Simulation summary

Crystal; Space group; Case; Method; Result; measured
gallium nitride (GaN); -; biaxial ε∥ = -2.25%, (0001) plane; PET-MAD-S 1.6 (machine-learned potential); "Tr(κL)/3 at 300 K 254.1 W m-1 K-1; phonon thermal conductivity κph in the plane normal to c at 300 K 254.7 W m-1 K-1; c-axis component of the lattice thermal conductivity tensor at 300 K 253.0 W m-1 K-1; isotopically pure lattice thermal conductivity κ_pure at 300 K, averaged over x, y and z 346.6 W m-1 K-1"; "GaN (P63mc): thermal conductivity = 2 W/(cm K) (single crystal, 1e+18 carriers per cm³, in the basal plane, 298 K, n-type, laser flash); unstrained GaN (P63mc): thermal conductivity = 200 W/(m K) (along c); unstrained GaN (wurtzite, P63mc): thermal conductivity = 2.3 W/(cm K) (298 K)"
zinc selenide (ZnSe); -; -; PET-OMat-S (machine-learned potential); "Tr(κL)/3 at 300 K 15.96 W m-1 K-1; isotopically pure lattice thermal conductivity κ_pure at 300 K, averaged over x, y and z 16.80 W m-1 K-1"; thermal conductivity = 0.2 W/(cm K) (300 K, n-type, approximate)
defect chalcopyrite Al₂HgSe₄; -; -; PET-MAD-S 1.6 (machine-learned potential); "Tr(κL)/3 at 300 K 2.080 W m-1 K-1; phonon thermal conductivity κph in the plane normal to c at 300 K 2.121 W m-1 K-1; c-axis component of the lattice thermal conductivity tensor at 300 K 1.997 W m-1 K-1; isotopically pure lattice thermal conductivity κ_pure at 300 K, averaged over x, y and z 2.096 W m-1 K-1"; -
otavite (CdCO3); R-3c; -; PET-MAD-S 1.6 (machine-learned potential); "Tr(κL)/3 at 300 K 4.274 W m-1 K-1; phonon thermal conductivity κph in the plane normal to c at 300 K 4.362 W m-1 K-1; c-axis component of the lattice thermal conductivity tensor at 300 K 4.100 W m-1 K-1; isotopically pure lattice thermal conductivity κ_pure at 300 K, averaged over x, y and z 4.326 W m-1 K-1"; -
wurtzite cadmium telluride; -; -; PET-OMAD-S (machine-learned potential); "Tr(κL)/3 at 300 K 5.122 W m-1 K-1; phonon thermal conductivity κph in the plane normal to c at 300 K 4.836 W m-1 K-1; c-axis component of the lattice thermal conductivity tensor at 300 K 5.695 W m-1 K-1; isotopically pure lattice thermal conductivity κ_pure at 300 K, averaged over x, y and z 5.211 W m-1 K-1"; CdTe (F-43m): thermal conductivity = 6.3 W/(m K), thermal conductivity = 7.5 W/(m K) (300 K)
rhombohedral barium titanate; -; -; PET-OMAD-S (machine-learned potential); "Tr(κL)/3 at 300 K 6.842 W m-1 K-1; phonon thermal conductivity κph in the plane normal to c at 300 K 7.017 W m-1 K-1; c-axis component of the lattice thermal conductivity tensor at 300 K 6.491 W m-1 K-1; isotopically pure lattice thermal conductivity κ_pure at 300 K, averaged over x, y and z 6.864 W m-1 K-1"; BaTiO3 (P4mm): thermal conductivity = 6.2 W/(m K) (300 K), thermal conductivity = 3.9 W/(m K) (single crystal, in the basal plane, 295 K, frequency-domain thermoreflectance), thermal conductivity = 2.7 W/(m K) (single crystal, along c, 295 K, scanning thermal microscopy)
B₂PN; Pmc2₁; -; PET-OMAD-S (machine-learned potential); "Tr(κL)/3 at 300 K 110.4 W m-1 K-1; isotopically pure lattice thermal conductivity κ_pure at 300 K, averaged over x, y and z 117.7 W m-1 K-1"; -
silicon (Si); -; -; PET-OMat-S (machine-learned potential); "Tr(κL)/3 at 300 K 150.8 W m-1 K-1; isotopically pure lattice thermal conductivity κ_pure at 300 K, averaged over x, y and z 160.0 W m-1 K-1"; thermal conductivity = 1.57 W/(cm K) (rounded guide value)
Zn₂BeS₂Se; P3m1; biaxial ε∥ = +1.5%, (0001) plane; PET-OMat-S (machine-learned potential); "Tr(κL)/3 at 300 K 5.528 W m-1 K-1; phonon thermal conductivity κph in the plane normal to c at 300 K 5.707 W m-1 K-1; c-axis component of the lattice thermal conductivity tensor at 300 K 5.172 W m-1 K-1; isotopically pure lattice thermal conductivity κ_pure at 300 K, averaged over x, y and z 5.691 W m-1 K-1"; -
wurtzite boron phosphide; P6₃mc; -; DFT (PBEsol); "Tr(κL)/3 at 300 K 440.8 W m-1 K-1; phonon thermal conductivity κph in the plane normal to c at 300 K 474.8 W m-1 K-1; c-axis component of the lattice thermal conductivity tensor at 300 K 373.0 W m-1 K-1; isotopically pure lattice thermal conductivity κ_pure at 300 K, averaged over x, y and z 481.8 W m-1 K-1"; "BP (F-43m): thermal conductivity = 490 W/(m K); BP (cubic, F-43m): thermal conductivity = 500 W/(m K) (298 K); BP (zincblende, F-43m): thermal conductivity = 4.6 W/(cm K), or 460 W/(m K)"
zinc-blende cadmium selenide; F4̄3m; biaxial ε∥ = +1.6%, (111) plane; PET-MAD-S 1.6+D3(BJ) (machine-learned potential); "Tr(κL)/3 at 300 K 9.661 W m-1 K-1; phonon thermal conductivity κph in the plane normal to c at 300 K 9.836 W m-1 K-1; c-axis component of the lattice thermal conductivity tensor at 300 K 9.311 W m-1 K-1; isotopically pure lattice thermal conductivity κ_pure at 300 K, averaged over x, y and z 9.967 W m-1 K-1"; "CdSe (hexagonal, P63mc): thermal conductivity = 6.9 W/(m K) (single crystal, along c, undoped); unstrained CdSe (hexagonal, P63mc): thermal conductivity = 0.09 W/(cm K); unstrained CdSe (hexagonal, point group 6mm, P63mc): thermal conductivity = 6.2 W/(m K) (single crystal, in the basal plane, 293 K)"
K2PdC2; P-3m1; -; PET-OMat-S (machine-learned potential); "Tr(κL)/3 at 300 K 5.100 W m-1 K-1; phonon thermal conductivity κph in the plane normal to c at 300 K 1.464 W m-1 K-1; c-axis component of the lattice thermal conductivity tensor at 300 K 12.37 W m-1 K-1; isotopically pure lattice thermal conductivity κ_pure at 300 K, averaged over x, y and z 5.224 W m-1 K-1"; -